Calculated properties

At the HSE06 level, Li<sub>3</sub>BO<sub>3</sub> [P6<sub>3</sub>/m] shows a calculated bandgap energy of 7.05 eV.
At the HSE06 level, GaVO<sub>4</sub> [Cmcm] shows a calculated bandgap energy of 4.78 eV.
At the HSE06 level, Ag<sub>2</sub>PdTiO<sub>6</sub> [C2/m] shows a calculated bandgap energy of 1.62 eV.
At the HSE06 level, NaAs4O6Cl [Cm] shows a calculated bandgap energy of 4.60 eV.
At the HSE06 level, CsCaBi [P4/nmm] shows a calculated bandgap energy of 1.65 eV.
At the HSE06 level, AsOCl [P21/c] shows a calculated bandgap energy of 4.51 eV.
According to HSE06, CdI [I4/mmm] has a calculated bandgap energy of 0.48 eV.
According to HSE06, CaPbTeO6 [P312] has a calculated bandgap energy of 3.41 eV.
At the HSE06 level, Ba<sub>2</sub>MgSeO<sub>6</sub> [Fm-3m] shows a calculated bandgap energy of 2.71 eV.
According to r²SCAN, GaRh<sub>3</sub>Te<sub>6</sub> [P-31m] has a calculated bandgap energy of 0.00 eV.
According to r²SCAN, Mg<sub>2</sub>Zr [I4/mmm] has a calculated bandgap energy of 0.00 eV.
At the HSE06 level, chalcopyrite CuBSe<sub>2</sub> shows a calculated bandgap energy of 2.39 eV.
According to HSE06, AlHF<sub>2</sub> [C2] has a calculated bandgap energy of 7.15 eV.
At the r²SCAN level, rock-salt YSb shows a calculated bandgap energy of 0.00 eV.
At the an optimally tuned hybrid with spin-orbit coupling level, sulvanite Cu3NbSe4 [P-43m] shows a calculated bandgap energy of 2.45 eV. In the lab, it shows a band gap of 2.17 eV (powder, diffuse reflectance edge).
At the HSE06 level, NaLi<sub>3</sub>O<sub>2</sub> [Pn-3m] shows a calculated bandgap energy of 5.39 eV.
According to HSE06, Li<sub>2</sub>GeS<sub>3</sub> [Cmc2<sub>1</sub>] has a calculated bandgap energy of 3.50 eV.
According to r²SCAN, Y<sub>2</sub>Ni<sub>6</sub>In [I4<sub>1</sub>/amd] has a calculated bandgap energy of 0.00 eV.
At the HSE06 level, Ba3O(OH)4 [R-3m] shows a calculated bandgap energy of 4.53 eV.
According to HSE06, LiTa3O8 [C2/c] has a calculated bandgap energy of 4.98 eV.
According to r²SCAN, CoAuO<sub>2</sub> [R-3m] has a calculated bandgap energy of 0.57 eV.
At the HSE06 with spin-orbit coupling level, WB<sub>2</sub>P<sub>4</sub> [P6<sub>3</sub>mc] shows a calculated bandgap energy of 0.00 eV.
According to r²SCAN+U, MgNiO<sub>3</sub> [R-3] has a calculated bandgap energy of 1.90 eV.
According to HSE06, NaOH [Pbcm] has a calculated bandgap energy of 5.39 eV.
At the r²SCAN+rVV10 level, Ac<sub>2</sub>RuGa [Pmmn] shows a calculated bandgap energy of 0.00 eV.
According to HSE06, Ba3Sc2O5Cl2 [I4/mmm] has a calculated bandgap energy of 5.19 eV.
According to PBE, Hf [Im-3m] has a calculated bandgap energy of 0.00 eV. Measurements on Hf (phase not stated) find a band gap of 0 eV (a metal, no gap).
At the HSE06 level, LiPbIO6 [P312] shows a calculated bandgap energy of 3.03 eV.
At the r²SCAN level, Rb26Si6O25 [P-3] shows a calculated bandgap energy of 1.66 eV.
At the HSE06 level, NiPdO<sub>4</sub> [Fdd2] shows a calculated bandgap energy of 0.86 eV.
According to HSE06, SrAgSF [Ibca] has a calculated bandgap energy of 3.37 eV.
At the PBE level, Heusler CuAuZn2 [Fm-3m] shows a calculated bandgap energy of 0.00 eV.